DFT-r2SCAN predicts that MnTi2O4 (space group Fd-3m, no. 227) has a largest local magnetic moment (spin contribution) of 4.390 Bohr magnetons. PBE+U gives GdZrCo12P7 (space group P-6, no. 174) a largest local magnetic moment (spin contribution) of 6.880 Bohr magnetons. DFT-HSE06 predicts that orthorhombic CrVO4 (space group Cmcm) (-1.5% uniaxial strain along [001]) has a largest local magnetic moment (spin contribution) of 2.852 Bohr magnetons. Experimentally, unstrained CrVO4 (Cmcm) has an ordered moment of 2.1 μB (powder, for Cr, 4.2 K, low-resolution neutron diffraction). RPBE predicts that CrPS4 (space group C2/m) has a largest local magnetic moment (spin contribution) of 2.659 Bohr magnetons. Experiment gives it an ordered moment of 2.8 μB (for Cr, 3 K, neutron powder diffraction). DFT-HSE06 gives weberite-type Na2NiAlF7 ([100]–[001] shear strain: +2.4%) a largest local magnetic moment (spin contribution) of 1.760 Bohr magnetons. As measured, unstrained Na2NiAlF7 (phase not stated) has an ordered moment of 1.1 μB (for Ni, 4.2 K, neutron diffraction). DFT-PBE predicts that V4Si3Sb5 (space group P-4m2) has a largest local magnetic moment (spin contribution) of 0.000 Bohr magnetons. PBEsol+U gives CrF3 (space group R-3c, no. 167) (spins antiparallel between neighbouring (10-10) planes) a largest local magnetic moment (spin contribution) of 2.861 Bohr magnetons. In the lab, CrF3 (rhombohedral VF3 type, R-3c) shows an ordered moment of 3 μB (for Cr, neutron diffraction). DFT-PBEsol predicts that CdCoF4 (space group Cmmm, no. 65) ([001]–[100] shear strain: +1.5%) has a largest local magnetic moment (spin contribution) of 2.616 Bohr magnetons, a strain energy Es of 0.512 meV/atom and a shearing stress (τ) of 0.532 GPa.